Computed values

At the GGA-PBEsol level, an orthorhombic ZnSiN2(1 0 0) slab (space group #33) (13.1 Å film) shows a VBM depth below vacuum of 5.61 eV.
At the MACE-MPA-0 (machine-learned potential) level, BaSrBi5Sb (space group #123) shows a cell volume per atom of 33.2 A^3/atom.
At the r2SCAN meta-GGA level, an O_N center (next to 6 Nb) in ordered Ta0.25Nb0.75N (space group #8) (1 in 12) shows a lattice parameter a of 7.707 Å, a b lattice parameter of 2.948 Å, a c-axis length of 7.708 Å, a mean dopant-site bond length (CN = 6) of 2.252 Å and a per-atom volume change ΔV/V_0 of 0.131 %.
At the GGA-PBEsol level, a neutral H_i center in PtTe2 (space group #164) (27-atom cell) shows a DOS within ~0.4 eV of E_F of 0.372 states/eV per atom.
At the MACE-MPA-0 (machine-learned potential) level, a neutral Ga_i center in GaNb4Se8 (space group #216) (26-atom cell, from the pure elements) shows a formation energy of 1.44 eV.
At the GGA-PBEsol level, HfPdAl (space group #216) shows a lattice parameter a of 6.140 Å, a theoretical density of 8.948 g/cm³, a mean NN distance of 2.659 Å and a smallest interatomic separation of 2.659 Å.
According to rev-vdW-DF2, a two-dimensional crystal of 1T-TaS2 (space group #164) (1 layer) has an energy of cleavage of 0.43 J m-2.
At the r2SCAN+D3(BJ)-ATM level, a Zr2IrAuSn2(11-20) slab (space group #160) (11.3 Å film) shows an electron work function of 4.29 eV.
According to r2SCAN meta-GGA, a wurtzite AlAs(10-10) slab (space group #186) (13.9 Å film) has a mean NN distance of 2.424 Å, a slab thickness d between the centres of the outermost atoms of 12.03 Å and a smallest interatomic separation of 2.345 Å.
At the HSE06 hybrid DFT level, a GaAl2Sb3(11-20) slab (space group #156) (8.8 Å film) shows a conduction band minimum below the vacuum level of 3.84 eV.
According to DFT-LDA, a NbNiSi(1 1 0) slab (space group #216) (9.8 Å film) has a surface energy of 2.13 J m-2.
According to GGA-PBE, an ordered PdGe0.5Si0.5(1 0 0) slab (space group #4) (14.8 Å film) has a DOS within ~0.2 eV of E_F of 0.372 states/eV per atom.
At the DFT-LDA level, LaAu3SiAl (space group #10) shows a DOS within ~0.4 eV of E_F of 0.385 states/eV per atom.
At the PW91 level, the (110) surface of TiMg (space group Pm-3m) (14.1 Å film) (remark: doubtful: it includes the strain energy of another functional's geometry) shows a surface energy of 0.99 J m-2.
At the GGA-PBE level, a neutral Va_Nb center (next to 4 C and 2 N) in Nb2CN (space group #25) (32-atom cell, from the pure elements) shows a formation energy of 4.30 eV.
According to PBE+D3(BJ), a neutral Se_i center in ordered InSe0.75S0.25 (space group #156) (32-atom cell) has a computed HOMO-LUMO gap of 0.064 eV.
Measurements on Mg2Si (Fm-3m) find a smallest direct gap of 2.17 eV. At the SCAN level, Mg2Si (space group #225) shows a computed direct band gap of 2.491 eV.
At the CHGNet 0.3.0 (machine-learned potential) level, an ordered Sn0.5Ge0.5Te(0 1 0) slab (space group #8) (6.4 Å film) shows a surface energy of 0.14 J m-2.
At the GGA-PBEsol level, the (110) surface of MnFePtNi (space group P4mm) (5.7 Å film) shows an electron work function of 4.81 eV.
According to GGA-PBE, a Ta2NbCN2(0 1 0) slab (space group #38) (13.8 Å film) has a mean NN distance of 2.073 Å, a slab thickness d between the centres of the outermost atoms of 12.90 Å and a smallest interatomic separation of 1.979 Å.
Experiment gives the (110) surface of GaP (F-43m) a surface energy of 1.9 J/m² (zinc-blende, (110) face). At the GGA-PBE level, the (110) surface of zinc-blende GaP (space group F-43m) (7.8 Å film) shows a surface energy of 0.73 J m-2.
According to PET-OMat-S (machine-learned potential), a neutral Va_Ru center (site 3 of 4) in TaNb2Ru9 (space group #123) (24-atom cell, from the pure elements) has a formation energy of 2.16 eV.
According to GGA-PBE, Zr2CN (space group P4/mmm) has a cell volume per atom of 12.6 A^3/atom.
According to DFT-LDA, a LaNiBN(1 0 0) slab (space group #129) (7.4 Å film) has a surface energy of 1.88 J m-2.
When ZnGeN2 (Pna21) is measured, the band gap is 3.3 eV (orthorhombic). At the HSE06@PBE level, β-NaFeO2-type ZnGeN2 shows a computed direct band gap of 3.401 eV.
According to rSCAN, a K_Ba center in cubic BaCl2 (space group #225) (12.5% K) (remark: doubtful: the moment doesn't fit the electron count, so bands are partly filled on this k-mesh) has a net magnetic moment of the simulation cell (spin only) of 0.783 μ_B and a maximum local spin moment of 0.068 μ_B.
In the lab, In0.5Ga0.5N (alloy, wurtzite, P63mc) shows a band gap of 1.75 eV (film, 295 K, optical absorption). At the GGA-PBE level, ordered In0.5Ga0.5N (space group #26) shows a computed bandgap of 0.38 eV.
At the r2SCAN meta-GGA level, an ordered Zr0.5Ti0.5Si2(0 0 1) slab (space group #12) (21.7 Å film) shows an electron work function of 4.28 eV.
Measurements on InAs (F-43m) find an ionisation energy of 5.3 eV (photoemission threshold). According to r2SCAN+rVV10, the (10-10) surface of wurtzite InAs (space group P63mc) (14.9 Å film) has a VBM depth below vacuum of 5.10 eV.
At the PBE+D3(BJ) level, a two-dimensional crystal of ordered HfS0.5Se1.5 (space group #12) (3 layers) shows an energy of cleavage of 0.45 J m-2.
At the GGA-PBEsol level, Au5Sb (space group #155) shows a DOS within ~0.4 eV of E_F of 0.292 states/eV per atom.
Experimentally, bulk RbBr (rocksalt, Fm-3m) has a band gap of 7.4 eV. According to DFT-LDA, a rock-salt RbBr(1 1 0) slab (space group #225) (14.9 Å film) has a computed direct band gap of 3.498 eV.